## B20 manganese silicide (P213)
PET-OMat-S (machine-learned potential) results
volume: 11.6 Å³ per atom
lab value: volume = 11.84 Å³/atom (diffraction)

## CoCuAl2 (Cmme)
EAM (force field) results
remark: doubtful: it relaxed to a cell whose proportions differ from the given one's by over 8%
volume: 14.2 Å³ per atom

## tungsten(IV) sulfide (WS2) (P63/mmc)
PBE+D3(BJ) results
volume: 17.4 Å³ per atom
lab value: volume = 17.68 Å³/atom (diffraction)

## ordered CdSe0.5S0.5 (Pmn21)
PET-MAD-S 1.6+D3(BJ) (machine-learned potential) results
volume: 26.6 Å³ per atom

## corundum-type dititanium trioxide
PBEsol results
volume: 10.2 Å³ per atom
lab value: volume = 10.44 Å³/atom (diffraction)

## YScInN3 (Imm2)
PET-MAD-S 1.6 (machine-learned potential) results
volume: 12.9 Å³ per atom

## TiIrO4 (Cmmm)
PBE results
volume: 10.9 Å³ per atom

## tungsten dinitride (WN2) (P-6m2)
PET-OMat-S (machine-learned potential) results
volume: 9.7 Å³ per atom
lab value: WN2 (R-3m): volume = 13.18 Å³/atom (diffraction)

## cubic perovskite strontium titanium trioxide
LDA results
volume: 11.5 Å³ per atom
lab value: volume = 11.91 Å³/atom (diffraction)

## TiPdSi2 (P21/m)
PBEsol results
volume: 14.7 Å³ per atom

## MgZnO2 (P4/mmm)
PW91 results
volume: 9.8 Å³ per atom

## CdZnSnO4 (Pmc21)
MACE-MPA-0+D3(BJ) (machine-learned potential) results
remark: doubtful: it relaxed to a cell whose proportions differ from the given one's by over 8%
volume: 12.1 Å³ per atom

## SnPbCGe (R3m)
PET-MAD-S 1.6 (machine-learned potential) results
volume: 22.7 Å³ per atom

## In2Sb2STe5 (P1)
PBE+D3(BJ) results
volume: 30.0 Å³ per atom

## Y3SeS2 (Immm)
PBEsol results
volume: 21.2 Å³ per atom

## antiperovskite Ca3PbO (Pm-3m)
SevenNet-l3i5 (machine-learned potential) results
volume: 23.3 Å³ per atom
lab value: volume = 22.77 Å³/atom (diffraction)

## YScTa2O8 (P2)
MACE-MPA-0+D3(BJ) (machine-learned potential) results
volume: 12.3 Å³ per atom

## Hf3N2O3 (Cmcm)
MACE-MPA-0+D3(BJ) (machine-learned potential) results
volume: 14.0 Å³ per atom

## cinnabar-type mercury(II) selenide
MACE-MPA-0 (machine-learned potential) results
volume: 29.2 Å³ per atom
lab value: HgSe (F-43m): volume = 28.07 Å³/atom (diffraction)

## wurtzite MgO (P63mc)
SevenNet-0+D3(BJ) (machine-learned potential) results
volume: 11.9 Å³ per atom
lab value: MgO (Fm-3m): volume = 9.34 Å³/atom (diffraction)

## bulk Janus 3R-MoSSe
PET-MAD-S 1.6+D3(BJ) (machine-learned potential) results
volume: 19.0 Å³ per atom

## ordered Si0.5Ge0.375Sn0.125 (Pm)
PET-OMAD-S (machine-learned potential) results
volume: 22.5 Å³ per atom

## double perovskite Sr2LiReO6 (Fm-3m)
LDA results
volume: 11.5 Å³ per atom

## MnP-type tungsten monophosphide (Pnma)
SevenNet-l3i5 (machine-learned potential) results
volume: 14.7 Å³ per atom
lab value: volume = 14.39 Å³/atom (diffraction)

## ordered Si0.75Ge0.25C (P-43m)
PET-OMAD-S (machine-learned potential) results
volume: 10.7 Å³ per atom

## titanium(III) bromide (TiBr3) (R-3)
PBE+D3(BJ) results
volume: 26.6 Å³ per atom
lab value: volume = 28.21 Å³/atom (diffraction)

## TaNb3As4P4 (Cm)
PBE results
volume: 17.4 Å³ per atom

## L21 VCo2Sn
PBEsol results
volume: 13.1 Å³ per atom
lab value: volume = 13.46 Å³/atom (diffraction)

## In2Al2S3Se (Pm)
PBEsol results
volume: 22.2 Å³ per atom

## bcc elemental tantalum
PBEsol results
volume: 17.7 Å³ per atom
lab value: volume = 18.06 Å³/atom (diffraction)

## ordered Sn0.25Si0.25Ge0.5 (Cm)
PBE results
volume: 25.6 Å³ per atom

## Cd2Zn8Te5SSe4 (Pm)
LDA results
volume: 25.1 Å³ per atom